{"compound": "monoclinic Hf2ZrTiSi4", "space_group": "No. 6", "system": "+1.6% (010) biaxial strain", "method": "DFT-r2SCAN", "calculated band-gap energy [eV]": 0.00}
{"compound": "orthorhombic HfZrO4", "space_group": "No. 59", "system": "+1.6% (001) biaxial strain", "method": "HSE06@PBE", "calculated band-gap energy [eV]": 5.93}
{"compound": "B1 RbCl", "observed": "band gap 8.29 eV", "method": "DFT-HSE06", "calculated band-gap energy [eV]": 6.39}
{"compound": "tetragonal Li6NBr3", "space_group": "No. 87", "system": "initial space group Cm", "method": "HSE06@PBE", "calculated band-gap energy [eV]": 3.36}
{"compound": "trigonal Sn3S2Se4", "space_group": "No. 164", "method": "GW (G₀W₀@PBE)", "calculated band-gap energy [eV]": 1.19}
{"compound": "cubic NaNbO3", "observed": "optical gap 3.29 eV (cubic, powder, polymerised gel synthesis, UV-visible absorption)", "method": "DFT-PBEsol", "calculated band-gap energy [eV]": 1.62}
{"compound": "rhombohedral RbYS2", "space_group": "No. 166", "system": "-2% (11-20) biaxial strain", "observed": "RbYS2 (R-3m): band gap 4.04 eV (doped, band edge in photoluminescence excitation)", "method": "HSE06@PBE", "calculated band-gap energy [eV]": 3.30}
{"compound": "cubic PbCNi3", "space_group": "No. 221", "method": "DFT-PBEsol", "calculated band-gap energy [eV]": 0.00}
{"compound": "trigonal Ge2Sc2Te5", "space_group": "No. 164", "method": "DFT-r2SCAN", "calculated band-gap energy [eV]": 0.72}
{"compound": "rock-salt MgSe", "space_group": "No. 225", "system": "(111) biaxial strain, ε∥ = +2.4%, ε⊥ = 0", "observed": "unstrained MgSe (zinc blende, F-43m): band gap 4.05 eV (300 K)", "method": "GW (G₀W₀@PBE)", "calculated band-gap energy [eV]": 2.71}
{"compound": "wurtzite GaAs", "space_group": "P63mc", "observed": "GaAs (F-43m): band gap 1.43 eV (bulk)", "method": "DFT-PBEsol", "calculated band-gap energy [eV]": 0.43}
{"compound": "cubic Sr2PbSnO6", "space_group": "No. 225", "method": "rSCAN", "calculated band-gap energy [eV]": 0.46}
{"compound": "rhombohedral Mg2GeSiO6", "space_group": "No. 146", "method": "GW (G₀W₀@PBEsol)", "calculated band-gap energy [eV]": 6.88}
{"compound": "trigonal La2MgIn9", "space_group": "No. 164", "system": "-1.5% (0001) biaxial strain", "method": "DFT-r2SCAN", "calculated band-gap energy [eV]": 0.00}
{"compound": "chalcopyrite CdGeAs2", "system": "-0.75% (001) biaxial strain", "observed": "unstrained CdGeAs2 (I-42d): band gap 0.57 eV", "method": "DFT-HSE06", "calculated band-gap energy [eV]": 0.33}
{"compound": "Cd2Zn2S3Se", "space_group": "P3m1", "system": "+2.4% uniaxial strain along [1-100]", "method": "HSE06@PBE", "calculated band-gap energy [eV]": 1.59}
{"compound": "monoclinic Ti4NbN5", "space_group": "No. 12", "method": "LDA (VWN)", "calculated band-gap energy [eV]": 0.00}
{"compound": "orthorhombic Al2PAs", "space_group": "No. 31", "method": "HSEsol", "calculated band-gap energy [eV]": 2.31}
{"compound": "GeBiSbTe4", "system": "atomically thin sheet", "method": "DFT-HSE06", "calculated band-gap energy [eV]": 1.26}
{"compound": "Ba2ZrTiO6", "space_group": "Amm2", "system": "+1.5% biaxial strain in the (001) plane", "observed": "unstrained Ba2ZrTiO6 (alloy, Pm-3m): band gap 3.3 eV (diffuse reflectance)", "method": "GLLB-SC", "calculated band-gap energy [eV]": 5.02}
{"compound": "rhombohedral In3Ga2P2As3", "space_group": "No. 160", "system": "-0.5% (0001) biaxial strain", "method": "WC", "calculated band-gap energy [eV]": 0.00}
{"compound": "trigonal TiWCN", "space_group": "No. 156", "system": "-1% uniaxial strain parallel to [0001]", "method": "DFT (LDA)", "calculated band-gap energy [eV]": 0.00}
{"compound": "Ga6PAs2Sb3", "space_group": "Pm", "system": "+0.5% uniaxial strain along [010]", "method": "DFT-PBEsol", "calculated band-gap energy [eV]": 0.00}
{"compound": "rhombohedral In2GaAlS6", "space_group": "No. 146", "system": "pressurized to 1 GPa", "method": "DFT-PBE", "calculated band-gap energy [eV]": 0.78}